First-principles data

When Os2TbSi2 (I4/mmm) is measured, the volume is 16.62 Å³/atom (diffraction). According to DFT (PBE), tetragonal Os₂TbSi₂ (I4/mmm, #139) has a V/N of 16.9 Å3/atom.
According to DFT (r2SCAN), Nb6SbTe (Pm-3) has a density ρ of 9.14 g/cm^3, an E_compound − E_competing phases of 1 meV atom⁻¹, a cohesion energy of 5.74 eV per atom and a N(E_F) of 0.41 per eV per atom.
According to r2SCAN+rVV10, BaTiF6 (R-3m) has a magnetic moment per atom of 0.00 Bohr magnetons per atom.
At the DFT (r2SCAN) level, tetragonal Pd₂NiLi (I4/mmm, #139) shows a V/N of 13.0 Å3/atom.
When K2PdP2 (Cmcm) is measured, the density is 3.142 g/cm³ (K2PdAs2 type, X-ray). At the DFT (r2SCAN) level, K2PdP2 (Cmcm) shows a density ρ of 3.10 g/cm^3 and a cohesion energy of 3.15 eV per atom.
According to DFT (r2SCAN), orthorhombic rubidium calcium bromide (Pnma, #62) has a calculated smallest valence-to-conduction band separation at the same k-point of 5.40 eV.
At the r2SCAN+rVV10 level, KAgPo (Pnma) shows a magnetic moment per atom of 0.00 Bohr magnetons per atom.
At the hybrid DFT (HSE06) level, tetragonal AlInMgTe₄ (I-4, #82) shows a calculated bandgap energy of 2.27 eV.
In the lab, InN (P63mc) shows a formation enthalpy of -17 kJ/mol. According to r2SCAN+rVV10, cubic indium nitride (F-43m, #216) has a formation energy per atom of -0.14 eV per atom.
According to DFT (r2SCAN), tetragonal InCa₁₀Li (I4/mmm, #139) has a formation energy per atom of -0.11 eV per atom.
According to diffusion Monte Carlo on cohesion (with LDA's fixed nodes, against r2SCAN), orthorhombic Ca₃AsN (Pnma, #62) has a ΔE_coh (DMC − DFT) of -0.22 eV per atom.
At the r2SCAN+U level, orthorhombic V₂RbF₆ (Imma, #74) shows a magnetic moment per atom of 0.56 Bohr magnetons per atom.
At the r2SCAN+rVV10 level, monoclinic CuTlF₅ (C2/c, #15) shows a largest atomic magnetic moment of 0.76 μB, a μ_0M_s of 0.00 T and an energy of the lowest non-ferromagnetic order relative to the ferromagnetic state of -24 meV per magnetic atom.
According to GW (G0W0 from r2SCAN), monoclinic Rb₂SeS₄ (C2/m, #12) has a calculated bandgap energy of 2.78 eV.
In experiments on AgYb (Pnma), the density is 8.75 g/cm³ (low-temperature form, FeB type, X-ray density, X-ray diffraction). At the DFT (r2SCAN) level, FeB-type AgYb shows a density ρ of 9.26 g/cm^3, an E_compound − E_competing phases of -33 meV atom⁻¹, a cohesion energy of 2.79 eV per atom and a N(E_F) of 0.79 per eV per atom.
According to DFT (PBEsol), trigonal Bi₂MnMgCa (P-3m1, #164) has a PBEsol saturation magnetization μ_0M_s of 0.00 T.
At the DFT (PBE) level, Sr2(NO3)(OH)3 (P-62m) shows a magnetic moment per atom of 0.00 Bohr magnetons per atom.
According to DFT (PBE), rhombohedral Re₃S₂Br₅ (R3, #146) has a formation energy per atom of -0.48 eV per atom.
At the DFT (r2SCAN) level, tetragonal TiLi₆O₅ (I4mm, #107) shows a clamped-ion permittivity ε_∞ computed with the r2SCAN functional of 3.40.
At the hybrid DFT (HSE06) level, BP3N6 (P1) shows a calculated bandgap energy of 5.40 eV.
According to r2SCAN+rVV10, monoclinic Zn(OH)₂·3H₂O (Cc, #9) has a V/N of 7.2 Å3/atom.
According to the RPA on formation and cohesion (on PBEsol's orbitals), monoclinic ZrScSi₂ (P2₁/m, #11) has a cohesive energy E_coh from ACFDT-RPA of 5.45 eV per atom.
At the r2SCAN+rVV10 level, orthorhombic H₃PO₂ (Cmc2₁, #36) shows a calculated smallest valence-to-conduction band separation at the same k-point of 5.29 eV.
According to hybrid DFT (HSE06), hexagonal ScCsS₂ (P6₃/mmc, #194) has a calculated bandgap energy of 2.65 eV.
At the PBEsol+DMFT at 600 K with a fixed double counting, paramagnetic level, hexagonal SnNiCo (P6₃/mmc, #194) (double counting: fixed, kelvin: 600) shows a DMFT-calculated electronic gap of the paramagnet of 0.0 eV, a DMFT quasiparticle mass enhancement m*/m_b of 1.6, a coefficient of the T-linear electronic heat capacity per formula unit in DMFT of 8.4 mJ/(mol K²), a largest persistent on-site moment along one axis in the paramagnetic DMFT solution of 0.3 μB and a maximum instantaneous local moment along a single axis (DMFT) of 1.38 μB.
At the DFT (r2SCAN) level, tetragonal TiMnK₂Se₄ (I-4, #82) shows a largest atomic magnetic moment of 4.24 μB, a μ_0M_s of 0.00 T and an energy of the lowest non-ferromagnetic order relative to the ferromagnetic state of -4 meV per magnetic atom.
According to r2SCAN+rVV10, monoclinic CdBiO₂I (C2/m, #12) has a formation energy per atom of -1.16 eV per atom.
At the DFT (r2SCAN) level, cubic Al₂TcCr (Fm-3m, #225) shows a formation energy per atom of -0.32 eV per atom.
At the DFT (PBE) level, rhombohedral LuBaCsI₆ (R3, #146) shows a density ρ of 4.06 g/cm^3 and a cohesion energy of 3.15 eV per atom.
At the r2SCAN+rVV10 level, hexagonal BiK₂Cs (P6₃mc, #186) shows a V/N of 48.3 Å3/atom.
In the lab, AlSb (F-43m) shows a smallest direct gap of 2.22 eV (300 K). At the hybrid DFT (HSE06) level, cubic aluminum antimonide (I-43d, #220) shows a calculated smallest valence-to-conduction band separation at the same k-point of 1.45 eV.
According to r2SCAN+rVV10, TlLuZr3S8 (R-3m) has a V/N of 27.9 Å3/atom.